Calculations on cubic Cr$_4$AlCuS$_8$ [F$\bar{4}$3m] ((001)-plane biaxial strain: -1.5%) with PBE yield a largest on-site spin moment of 2.644 Bohr magnetons, a strain energy of 3.666 meV/atom and a mean in-plane stress σ$_∥$ (positive = tensile) of -2.248 GPa. In the lab, unstrained Cr4AlCuS8 (F-43m) shows an ordered moment of 2.2 μB (for Cr, 2 K, powder neutron diffraction).
Calculations on orthorhombic FeAlBi₂O₆ [No. 38] with PBE yield a largest on-site spin moment of 3.901 Bohr magnetons.
With PW91, we obtain for monoclinic HFeO$_2$ [C2/c] a largest on-site spin moment of 3.561 Bohr magnetons. As measured, HFeO2 (α (goethite), Pnma) has an ordered moment of 4 μB (for Fe).
Calculations on orthorhombic sodium iron trifluoride [Cmcm] (opposite spins on successive (010) layers) with PBE0 yield a largest on-site spin moment of 3.505 Bohr magnetons. As measured, NaFeF3 (Pnma) has an ordered moment of 4.25 μB (for Fe, at 2 K, by neutron diffraction, on a powder).